{"formula": "ZrS2Br2", "case": "Cl substituting for Br in a sheet, 25% Cl", "xc": "r2SCAN", "remark": "doubtful: the result may have an error that comes from the set-up or the analysis", "ionization potential (IP) [eV]": 6.5}
{"formula": "Sr6SeTe5", "sg": "C2/m", "case": "neutral missing Sr atom (site 1 of 2), 36-atom supercell, referenced to the pure elements", "xc": "SevenNet-l3i5 (machine-learned potential)", "formation enthalpy [eV]": 3.8}
{"formula": "Mg2RhGa", "sg": "P6_3/mmc", "case": "neutral antisite Rh on the Mg sublattice, 32-atom simulation cell", "xc": "MS-B86bl", "electronic DOS in a window of about ±0.4 eV centered on the Fermi energy [states/eV per atom]": 0.455}
{"formula": "Cu7In6", "sg": "R-3m", "case": "(10-11) surface plane, d_slab = 13.3 Å", "xc": "r2SCAN", "average distance from each atom to its closest neighbor [angstrom]": 2.616, "geometric slab thickness excluding atomic radii [angstrom]": 13.02, "minimum atomic pair distance r_min [angstrom]": 2.443}
{"formula": "Sc3HfPd4", "sg": "R-3m", "xc": "SevenNet-0 (machine-learned potential)", "elastic stiffness coefficient c44 [GPa]": 9.84, "Voigt-Reuss-Hill Poisson ratio ν_VRH": 0.466, "polycrystalline longitudinal elastic wave velocity vl [km/s]": 3.911, "S-wave velocity of the polycrystalline material [km/s]": 0.986, "Debye temperature ΘD from the average sound velocity [K]": 127.0}
{"formula": "CaHfCu4Al2", "sg": "P-6m2", "case": "Ti substituting for Hf, 1 in 4", "xc": "HSE06", "energy of substitution [eV]": 0.3}
{"formula": "LaGe", "sg": "P2_1/m", "xc": "HSE03", "volume [Å3/atom]": 27, "experiment": "LaGe (Cmcm): volume = 26.46 Å³/atom (diffraction)"}
{"formula": "La3Ir", "case": "film, in (100) orientation,, thickness ≈ 11 Å, Y substituted for the outermost La", "xc": "r2SCAN", "work function Φ [eV]": 3.0}
{"formula": "Y9In3O2", "sg": "P-3m1", "xc": "vdW-DF-cx", "electronic DOS in a window of about ±0.4 eV centered on the Fermi energy [states/eV per atom]": 0.789}
{"formula": "Y3AuZn2", "sg": "P-3m1", "case": "Ag substituting for Au, 1/6 substitution", "xc": "PBEsol", "electronic DOS in a window of about ±0.4 eV centered on the Fermi energy [states/eV per atom]": 0.839}
{"formula": "ZrRu2Si2", "case": "film, in (100) orientation,, slab thickness of about 8 Å, indexed in the ordered cell, Ru atoms nearest the surface replaced with Co", "xc": "PBEsol", "average distance from each atom to its closest neighbor [angstrom]": 2.365, "thickness t measured between outermost atomic centres [angstrom]": 6.128, "nearest-neighbor distance between a substituted site and the rest of the film [angstrom]": 2.208}
{"formula": "ordered Cd0.6Zn0.4Te", "sg": "I-4m2", "case": "neutral antisite Zn on the Te sublattice (site 3 of 3), 30-atom supercell, referenced to the pure elements", "xc": "r2SCAN", "formation enthalpy [eV]": 3.4}